formula, space group, expt., method, average volume per atom [Å³ per atom]
KTaO3, Amm2, "KTaO3 (Pm-3m): volume 12.69 Å³/atom (298 K, diffraction)", r2SCAN, 12.7